Calculations on In2AuNi3(100) surface in I4mm (d_slab = 5.8 Å) with DFT (r2SCAN) yield an electronic density of states near the Fermi level (within about 0.2 eV) of 0.834 states/eV per atom.
With DFT (PBE), we obtain for a slab cut parallel to the (110) plane of AlGaCu (slab thickness of about 8 Å) an electronic density of states near the Fermi level (within about 0.2 eV) of 0.483 states/eV per atom.
Calculations on dhcp aluminum(0001) surface (d_slab = 11.7 Å) with PW91 (remark: doubtful) yield an electronic density of states near the Fermi level (within about 0.2 eV) of 0.460 states/eV per atom.
With DFT-LDA, we obtain for InSbTe3 in R3m (remark: doubtful) an electronic density of states near the Fermi level (within about 0.2 eV) of 0.189 states/eV per atom.
With DFT (PBE), we obtain for CSi3(11-20) surface in R3m (d_slab = 6.8 Å) an electronic density of states near the Fermi level (within about 0.2 eV) of 0.263 states/eV per atom.
Calculations on copper monoselenide (CuSe) in P4/nmm with r2SCAN+D3(BJ) yield an electronic density of states near the Fermi level (within about 0.2 eV) of 0.667 states/eV per atom and an average v_F of 4.595 10⁵ m/s.
Calculations on a free-standing 2D crystal of vanadium diselenide (VSe2) in P-3m1 (2L) with vdW-DF-cx (remark: not the ground state) yield an electronic density of states near the Fermi level (within about 0.2 eV) of 0.772 states/eV per atom, a degree of spin polarisation around E_F of -2.84 % and a largest atomic spin magnetic moment of 0.159 Bohr magnetons.
Calculations on PdTeSe(11-20) surface in P3m1 (d_slab = 5.9 Å) with DFT (r2SCAN) yield an electronic density of states near the Fermi level (within about 0.2 eV) of 0.308 states/eV per atom.
Calculations on alpha-cobalt in P6_3/mmc with PBE+D2 yield an electronic density of states near the Fermi level (within about 0.2 eV) of 0.823 states/eV per atom, a degree of spin polarisation around E_F of -63.60 % and a largest atomic spin magnetic moment of 1.656 Bohr magnetons. Experimentally, it has an ordered moment of 1.71 μB (powder, for Co).
With rev-vdW-DF2, we obtain for a free-standing 2D crystal of AlCuPBr in R3m (2L) an electronic density of states near the Fermi level (within about 0.2 eV) of 0.479 states/eV per atom.
Calculations on rocksalt yttrium bismuthide(001) surface in Fm-3m (d_slab = 9.5 Å) with WC yield an electronic density of states near the Fermi level (within about 0.2 eV) of 0.146 states/eV per atom.
Calculations on VSSe in P3m1 with PBE+D3(BJ) yield an electronic density of states near the Fermi level (within about 0.2 eV) of 0.757 states/eV per atom.
Calculations on Bi2Cu(101) surface in I4/mcm (d_slab = 6.6 Å) with DFT (PBEsol) (remark: doubtful) yield an electronic density of states near the Fermi level (within about 0.2 eV) of 0.343 states/eV per atom.
With DFT (PBEsol), we obtain for Ti2WNbO8(001) surface in Immm (d_slab = 10.2 Å) an electronic density of states near the Fermi level (within about 0.2 eV) of 0.666 states/eV per atom.
With DFT (r2SCAN), we obtain for the (100) surface of Pt2GeSi in Pmma (7.5 Å film) an electronic density of states near the Fermi level (within about 0.2 eV) of 0.240 states/eV per atom.
Calculations on AlCo2Fe3 in P4/mmm with DFT (PBEsol) yield an electronic density of states near the Fermi level (within about 0.2 eV) of 0.786 states/eV per atom, a degree of spin polarisation around E_F of -56.28 %, a Voigt–Reuss–Hill shear modulus of 75.47 GPa, a polycrystalline Young's modulus (Hill) of 200.3 GPa, an elastic stiffness constant C11 of 252.9 GPa and an elastic stiffness constant C12 of 156.1 GPa.
Calculations on SnCuNi2 in Cmcm with DFT (PBE) yield an electronic density of states near the Fermi level (within about 0.2 eV) of 0.557 states/eV per atom.
Calculations on ordered WGe0.5Si1.5 in Amm2 with DFT (PBE) yield an electronic density of states near the Fermi level (within about 0.2 eV) of 0.128 states/eV per atom.
With DFT (PBEsol), we obtain for a slab cut parallel to the (11-20) plane of ordered TaAs0.5P0.5 (slab thickness of about 10 Å) an electronic density of states near the Fermi level (within about 0.2 eV) of 0.555 states/eV per atom.
With DFT (PBEsol), we obtain for the (010) surface of Ag3O4 in P21/c (9.2 Å film) an electronic density of states near the Fermi level (within about 0.2 eV) of 0.602 states/eV per atom.
Calculations on CuZrSiAs in P4/nmm with DFT (PBEsol) yield an electronic density of states near the Fermi level (within about 0.2 eV) of 0.187 states/eV per atom.
With PBE+D3(BJ), we obtain for a free-standing 2D crystal of TiSeTe in R3m (3L) (remark: doubtful) an electronic density of states near the Fermi level (within about 0.2 eV) of 0.484 states/eV per atom.
Calculations on a slab cut parallel to the (100) plane of CuNiCo (film thickness ca. 12 Å, {0001} surface in the underlying hexagonal setting, Ru substitution at the outermost Co positions) with DFT (PBEsol) yield an electronic density of states near the Fermi level (within about 0.2 eV) of 1.010 states/eV per atom, a degree of spin polarisation around E_F of -43.08 % and a largest atomic spin magnetic moment of 1.669 Bohr magnetons.
With DFT (PBE), we obtain for a slab cut parallel to the (100) plane of NiCoSi4 (≈8-Å-thick layer, film plane {110} in the underlying cubic frame, outermost Co exchanged for Pt) an electronic density of states near the Fermi level (within about 0.2 eV) of 0.148 states/eV per atom.